Simulation summary

We ran r²SCAN on MnCo<sub>2</sub> in P-3m1, trigonal (P = 2.5 GPa) and found that its average DOS within approximately ±0.2 eV of the Fermi level is 1.472 states/eV per atom and its mean Fermi velocity ⟨v<sub>F</sub>⟩ is 3.014 10⁵ m/s. When CdHgZnSe<sub>3</sub> in C222<sub>1</sub>, orthorhombic is calculated with r²SCAN (remark: doubtful: it includes the strain energy of another functional's geometry), the ΔE relative to the Imm2 configuration is -0.227 meV per atom. We ran r²SCAN on YScInN<sub>3</sub> in P3m1, trigonal and found that its calculated smallest valence-to-conduction band gap at the same k-point is 2.410 eV. When TaWS<sub>2</sub>Se<sub>2</sub> in P3m1, trigonal (biaxial ε<sub>∥</sub> = +1%, (0001) plane) is calculated with r2SCAN+D3(BJ), the average DOS within approximately ±0.4 eV of the Fermi level is 0.321 states/eV per atom, the energy difference ΔE with respect to the unstrained lattice is 3.027 meV per atom and the ⟨σ<sub>∥</sub>⟩ (tension positive) is 2.507 GPa. We ran HSE06 on TaVS<sub>5</sub> in Pm, monoclinic and found that its calculated band gap is 0.00 eV. When A15 Nb<sub>3</sub>Pt in Pm-3n, cubic is calculated with PBEsol, the heat of formation is -0.43 eV per atom. When rock-salt CsCl in Fm-3m is calculated with PET-OMat-S (machine-learned potential), the G<sub>VRH</sub> is 6.14 GPa, the VRH-averaged elastic modulus E is 15.88 GPa, the elastic stiffness constant C<sub>11</sub> is 27.31 GPa, the elastic stiffness constant C<sub>12</sub> is 5.55 GPa, the elastic stiffness constant C<sub>44</sub> is 4.10 GPa and the VRH Poisson's ratio is 0.293. In experiments on CsCl (CsCl structure, Pm-3m), the shear modulus is 9.91 GPa (polycrystal, 298 K, Voigt-Reuss-Hill average of single-crystal constants, from single-crystal elastic constants). In experiments on CsCl (CsCl type, Pm-3m), the Poisson's ratio is 0.266 (298 K, Hill average from single-crystal constants, ultrasonic pulse). In experiments on CsCl (Pm-3m), the Young's modulus is 25 GPa. We ran PBE+U on Ba2Mg2CoF10 in C2/m and found that its highest spin moment of any atom is 2.790 Bohr magnetons. We ran PBE on CdZnSSe in P3m1, trigonal (P = 4 GPa) and found that its volume strain ε<sub>V</sub> is -6.256 %. We ran LDA on PbIBr in P4/nmm, tetragonal and found that its one-third of the trace of the high-frequency dielectric tensor is 7.213 and its isotropically averaged refractive index n(λ → ∞) is 2.686. When M'-YTaO<sub>4</sub> in P2/c, monoclinic (biaxial ε<sub>∥</sub> = -1.2%, (001) plane) is calculated with PBEsol, the mean atomic volume is 11.9 Å³/atom. When unstrained YTaO4 (P2/c) is measured, the volume is 12.21 Å³/atom (diffraction). When LiPt4Au2Cd in Pmmm is calculated with PBE, the incompressibility is 154 GPa. When RuFe2Pt in P4/mmm is calculated with PBE, the average DOS within approximately ±0.4 eV of the Fermi level is 0.975 states/eV per atom and the highest spin moment of any atom is 2.599 Bohr magnetons. We ran WC on NbReB in Fmmm, orthorhombic and found that its mean atomic volume is 12.4 Å³/atom. When Mo<sub>5</sub>RuAl<sub>2</sub> in P-4m2, tetragonal (biaxial ε<sub>∥</sub> = -1.6%, (110) plane) is calculated with PBEsol, the (110) out-of-plane strain is 1.322 %. When In<sub>2</sub>NAs in Pm, monoclinic is calculated with PET-OMat-S (machine-learned potential), the mean atomic volume is 22.2 Å³/atom. When spinel ZnAl<sub>2</sub>S<sub>4</sub> (+0.8% strain applied along the [110] axis) is calculated with HSE06@PBE, the calculated band gap is 3.35 eV. Experimentally, unstrained ZnAl2S4 (spinel, Fd-3m) has a band gap of 3.42 eV. When Sn<sub>2</sub>SSe in R-3m, rhombohedral is calculated with PBE, the unit-cell parameter a is 4.211 angstrom, the lattice parameter c is 20.61 angstrom, the ρ is 5.483 g cm⁻³, the nearest-neighbor distance averaged over all atoms is 2.957 angstrom, the d<sub>min</sub>(Se–first shell) is 3.018 angstrom and the longest Se–X distance (X = first-shell neighbor) is 3.018 angstrom. We ran revPBE on InCuO in Aem2 (-3% uniaxial strain along [100], other dimensions held) and found that its average DOS within approximately ±0.4 eV of the Fermi level is 0.181 states/eV per atom, its energy difference ΔE with respect to the unstrained lattice is 3.457 meV per atom and its longitudinal stress in uniaxial tension (+) or compression (−) is -2.000 GPa. We ran PBEsol on LiHgC12 in P6/mmm and found that its elastic stiffness constant C<sub>33</sub> is 14.82 GPa, its elastic stiffness constant C<sub>44</sub> is 0.94 GPa and its VRH Poisson's ratio is 0.204. When 2H β-GaSe (biaxial ε<sub>∥</sub> = -1%, (0001) plane) is calculated with LDA, the energy difference ΔE with respect to the unstrained lattice is 1.899 meV per atom and the ⟨σ<sub>∥</sub>⟩ (tension positive) is -1.260 GPa. When Ge<sub>4</sub>SSe<sub>2</sub>Te in Pm, monoclinic (ordered, space group Pm, 22% unlike pairs) is calculated with r2SCAN+rVV10, the unit-cell parameter a is 4.551 angstrom, the lattice constant b is 3.852 angstrom, the lattice parameter c is 11.04 angstrom, the ρ is 5.217 g cm⁻³ and the nearest-neighbor distance averaged over all atoms is 2.524 angstrom. When 3R-CuAlO<sub>2</sub> is calculated with PBEsol, the wavenumber of the lowest-lying optical phonon at the Brillouin zone centre (negative if imaginary) is 152.2 cm^-1, the one-third of the trace of the high-frequency dielectric tensor is 5.652, the isotropically averaged refractive index n(λ → ∞) is 2.377 and the birefringence (n<sub>e</sub> − n<sub>o</sub>) is -0.347. Experiment gives CuAlO2 (R-3m) an electronic permittivity of 3.6 (single crystal, along c, refractive index from interference fringes). We ran rev-vdW-DF2 on orthorhombic La<sub>2</sub>Ti<sub>2</sub>O<sub>7</sub> in Cmc2<sub>1</sub>, orthorhombic (biaxial ε<sub>∥</sub> = -2.25%, (001) plane) and found that its CBM effective mass is 1.84 m_e. When BaMnSb<sub>2</sub> in I4/mmm, tetragonal is calculated with PBE, the highest spin moment of any atom is 3.769 Bohr magnetons. As measured, BaMnSb2 (I4/mmm) has an ordered moment of 3.95 μB (for Mn, at 4 K, by neutron diffraction, on a single crystal). We ran PET-OMat-S (machine-learned potential) on PtAgPb in Imma (+1.5% shear strain between [010] and [100]) and found that its energy difference ΔE with respect to the unstrained lattice is 0.223 meV per atom and its shear stress is 0.236 GPa. We ran PBEsol on Ga<sub>3</sub>Al<sub>3</sub>Sb<sub>5</sub>P in P3m1, trigonal and found that its mean atomic volume is 27.8 Å³/atom. We ran PBEsol on HgCd<sub>3</sub>S<sub>2</sub>Se<sub>2</sub> in Pmm2, orthorhombic and found that its G<sub>VRH</sub> is 15.83 GPa, its VRH-averaged elastic modulus E is 43.44 GPa, its VRH Poisson's ratio is 0.372, its polycrystalline longitudinal elastic wave velocity v<sub>l</sub> is 3.623 km s⁻¹ and its transverse elastic wave velocity in the polycrystal is 1.636 km s⁻¹. We ran PBE on a sheet of VSe2 (on the lattice of NbSe2) and found that its wavenumber of the lowest-lying optical phonon at the Brillouin zone centre (negative if imaginary) is 107.8 cm^-1. When rutile HfO<sub>2</sub> is calculated with LDA, the ρ is 9.634 g cm⁻³ and the lattice parameter c is 3.180 angstrom. Measurements on HfO2 (phase not stated) find a density of 10.1 g/cm³. When SnPtS2Se2 in P2/m is calculated with r2SCAN+D3(BJ)-ATM (remark: doubtful: it relaxed to a cell whose proportions differ from the given one's by over 8%), the CBM effective mass is 0.51 m_e. When K4PI in R-3m is calculated with PBEsol, the wavenumber of the lowest-lying optical phonon at the Brillouin zone centre (negative if imaginary) is 42.52 cm^-1.